Simulation summary

compound, symmetry, system, method, remark, magnetic moment [μB per atom], experiment
FePd, P63/mmc, +2% biaxial strain in the (0001) plane, GGA-PBE, -, 1.6, "unstrained Fe0.5Pd0.5 (alloy, Fm-3m): saturation moment per atom = 1.604 μB"
InVSe4, P21/c, spins alternating (001) planes, GGA-PBEsol, -, 0.0, -
tetragonal Al1 Mn3 Zn2, P4/mmm, -, revPBE, -, 1.4, -
Fe2CTe, Pmc21, -, GGA-PBEsol, -, 0.2, -
Co4Cu3Al7, P3m1, -, GGA-PBEsol, -, 0.2, -
NiFe, R-3m, +0.5% uniaxial strain along [0001], GGA-PBEsol, -, 1.6, "unstrained NiFe (alloy, Fm-3m): saturation moment per atom = 1.64 μB (magnetic induction)"
Sr3VMnO8, R3m, -, TPSS, -, 0.2, -
hexagonal C2 Nb1 V1, P-6m2, -4.5% isotropic strain within the (0001) plane, AM05, -, 0.0, -
rhombohedral Bi1 Fe2 La1 O6, R3, -4.5% isotropic strain within the (11-20) plane, TPSS, -, 0.0, -
orthorhombic Ba2 Fe1 O6 V1, Pmm2, -, GGA-PBE, -, 0.4, -
V5W5Si6, Cm, -, GGA-PBE, -, 0.0, -
tetragonal Fe2 Mn1 Ni8 Pd1, P4mm, -, GGA-PBE, -, 1.2, -
Mo1 Se1 Te3 V1, -, "atomically thin sheet, biaxial strain ε∥ = +1.2%", GGA-PBEsol, -, 0.1, -
rhombohedral bismuth chromite, R32, -, GGA-PBEsol, -, 0.6, "BiCrO3 (C2/c): saturation moment per atom = 0.01 μB (in a saturating field, approximate weak net moment of antiferromagnet, below 120 K)"
NiO, -, "sheet, -1% biaxial strain in its plane", HSE, "doubtful: the cells may be in different spin or electronic states, so their differences needn't come from the stated change", 0.0, -
cubic Al1 Cr4 S8, F-43m, -, WC, -, 0.1, -
hexagonal Re1 S2 Te2 Zr1, P-6m2, -, PBE+D3(BJ), -, 0.1, -
HfWTi2O8, C222, "+3% biaxial strain in the (001) plane, other dimensions held", revPBE, -, 0.2, -
hexagonal Fe1 Hf9 Mn4, P6_3/mmc, -, GGA-PBE, -, 0.0, -
orthorhombic Ca1 F4 O1 V1, Fdd2, -, PBE+U, -, 0.1, -
Bi2FeAlO6, R3, +2.25% shear strain between [1-100] and [0001], SCAN, -, 0.5, -
orthorhombic Ni3 Pt1, Cmmm, -, GGA-PBE, -, 0.6, Ni0.75Pt0.25 (alloy): saturation moment per atom = 0.44 μB
orthorhombic Cu1 In1 O6 Sn2, Pmm2, -, HSE03, -, 0.0, -
tetragonal Al1 Fe2 Mo1, I4/mmm, "(001) plane strained biaxially by -4.5%, remaining dimensions unchanged", r²SCAN, -, 0.0, -
trigonal La1 O6 Sc2 Ti1, P-3m1, -, r²SCAN, -, 0.1, -
rhombohedral Cd1 Co1 Te2, R3m, -, r²SCAN, not the ground state, 0.6, -
orthorhombic Ba3 O12 Sr1 V4, Pmmm, -, PBE+U, -, 0.1, -
hexagonal Co1 Ge1 W1, P-62m, at the lattice parameters of WPdGe, BLYP, -, 0.4, -
CoNiO2, P4/mmm, -, GGA-PBEsol, not the ground state, 0.8, -
Mo6Co7 mu phase, -, -, GGA-PBE, -, 0.1, -
siderite (ferrous carbonate), -, "(0001) plane strained biaxially by +1.6%, remaining dimensions unchanged", LAK, -, 0.8, -
NiFe3N, Pm-3m, -, rSCAN, -, 1.7, saturation moment per atom = 1.43 μB (powder)